PbSe2Sn, 2D sheet, on the lattice of SnHgSe2 by DFT-r2SCAN (remark: doubtful) -> VBM depth below vacuum 5.63 eV
C2H2N2S [Pnma], at 4 GPa by r2SCAN+D3(BJ) (remark: doubtful: two programs disagree under rVV10) -> lattice parameter a 9.643 Å
cubic Laves phase Co2Nb, +1.5% uniaxial strain along [001] by DFT-r2SCAN -> density 9.382 g/cm3, average nearest-neighbor distance 2.484 Å, distance from cobalt to the closest atom in its first coordination shell 2.347 Å, distance from Co to its farthest first-shell neighbor 2.371 Å, average lateral strain -0.464 %
D03 triiron silicide, -4.5% uniaxial strain along [111] by r2SCAN+SOC -> net magnetic moment μ 1.46 μB per atom; vs measured: unstrained Fe3Si (Fm-3m): saturation moment per atom 1.2 μB (saturation magnetization)
Ba2O3Sr [#71], Imm2 order by DFT (LDA) -> energy difference ΔE with respect to the Immm ordered configuration -0.002 meV/atom
MgCdS2 [Amm2] by DFT-r2SCAN -> Debye temperature (elastic) 192.3 K
Br10CsP2Rb3 [#25] by r2SCAN+D4 -> cell volume per atom 35.9 Å³ per atom
AgAl2LiO4 [#187] by DFT-PBEsol -> cell volume per atom 10.4 Å³ per atom
Al2HfNi2Pd2Ti [#31], -2% biaxial strain in the (001) plane by DFT-r2SCAN -> lattice parameter a 4.253 Å, b lattice parameter 8.539 Å, cell length c 6.324 Å, density 8.829 g/cm3, average nearest-neighbor distance 2.590 Å, distance from aluminum to the closest atom in its first coordination shell 2.560 Å
AgAlCuPt [#47], +1.5% shear strain between [010] and [100] by MGGAC -> N(E) within ~0.2 eV of EF 0.350 states/eV per atom, mean Fermi speed 7.575 10⁵ m/s
AgKO2 [#47] by DFT-HSE06 -> heat of formation -0.57 eV atom⁻¹
MgCrMn2B4 [Pmmm] by DFT-r2SCAN -> cell volume per atom 9.0 Å³ per atom
Mo7Zr [#123] by DFT-r2SCAN -> density 9.728 g/cm3, average nearest-neighbor distance 2.752 Å, lattice parameter a 4.508 Å, cell length c 6.408 Å, mean distance d_avg of the 8 nearest atoms from the Zr site 2.792 Å
C14H8Se2 [P21/c], at 3 GPa by rVV10 -> calculated energy band gap 2.03 eV
SrAg2Al2 [P4/nmm] by DFT-r2SCAN -> calculated energy band gap 0.00 eV
Al2C2Cr3Nb [#156] by DFT-r2SCAN -> density 5.729 g/cm3, average nearest-neighbor distance 2.160 Å, lattice parameter a 2.904 Å, cell length c 12.97 Å, mean distance d_avg of the 3 nearest atoms from the Nb site 2.174 Å
Co2GaSc3 [#123], spins ferromagnetic by DFT-HSE06 -> calculated energy band gap 0.00 eV
Cd2HgMgTe4 [#8] by PET-OMat-S (machine-learned potential) -> cell volume per atom 36.0 Å³ per atom
AgBi [Pmma] by rev-vdW-DF2 -> density 10.65 g/cm3, average nearest-neighbor distance 2.923 Å, lattice parameter a 5.716 Å, b lattice parameter 4.525 Å, cell length c 7.639 Å, mean first-shell distance at the Ag site 3.064 Å
AgCoLa2 [#123] by PET-OMat-S (machine-learned potential) -> cell volume per atom 24.7 Å³ per atom
CuGa2PS2 [#119], +4.5% uniaxial strain along [001], other dimensions held by DFT-HSE06 -> average nearest-neighbor distance 2.358 Å, distance from sulfur to the closest atom in its first coordination shell 2.349 Å, distance from S to its farthest first-shell neighbor 2.381 Å
AgISrTe [#129] by DFT-HSE06 -> density 5.751 g/cm3, average nearest-neighbor distance 3.141 Å, lattice parameter a 5.438 Å, cell length c 8.787 Å, mean distance d_avg of the 8 nearest atoms from the I site 3.602 Å
tantalum monosulfide (TaS) [#109] by DFT-r2SCAN -> cell volume per atom 15.4 Å³ per atom
CrO6RaSe [#149], at 6 GPa by DFT-PBEsol -> N(E) within ~0.2 eV of EF 0.524 states/eV per atom, spin polarization around the Fermi energy 94.02 %, largest on-site spin moment 1.812 μ_B
Rb2TlPO4 [Imm2], on the lattice of K2TlPO4 by DFT-r2SCAN -> median of the energy distribution of optical transitions 10.52 eV
Mn2P2Zr [#139] by optB88-vdW -> N(E) within ~0.2 eV of EF 0.796 states/eV per atom
tin (Sn) [#194] by optB88-vdW -> N(E) within ~0.2 eV of EF 0.056 states/eV per atom, shear modulus (VRH average) 20.43 GPa, Young's modulus (Voigt–Reuss–Hill average) 50.74 GPa, elastic stiffness coefficient c11 62.33 GPa, elastic stiffness coefficient c12 20.85 GPa, elastic stiffness coefficient c13 14.63 GPa; vs measured: Sn (I41/amd): shear modulus 20.8 GPa, Young's modulus 55 GPa (polycrystal, rolled)
SrV2Al9 [P6/mmm] by WC -> N(E) within ~0.4 eV of EF 0.506 states/eV per atom
TiTaNbMo6 [P312], +1.5% biaxial strain in the (0001) plane, other dimensions held by MACE-MPA-0 (machine-learned potential) -> energy difference ΔE with respect to the unstrained lattice 12.77 meV/atom, mean in-plane normal stress in the tension-positive convention 8.090 GPa
AlAu2InSSe3 [#1] by DFT-r2SCAN -> median of the energy distribution of optical transitions 5.083 eV
CH3SiNO [#62] by r2SCAN+D3(BJ) -> lowest optical-branch frequency at the BZ center (negative for an imaginary mode) 53.22 cm-1
InAl3STe5 [Cm], at 3 GPa by DFT-HSE06 (remark: doubtful) -> directionally averaged hole effective mass (harmonic mean) 0.452 m_0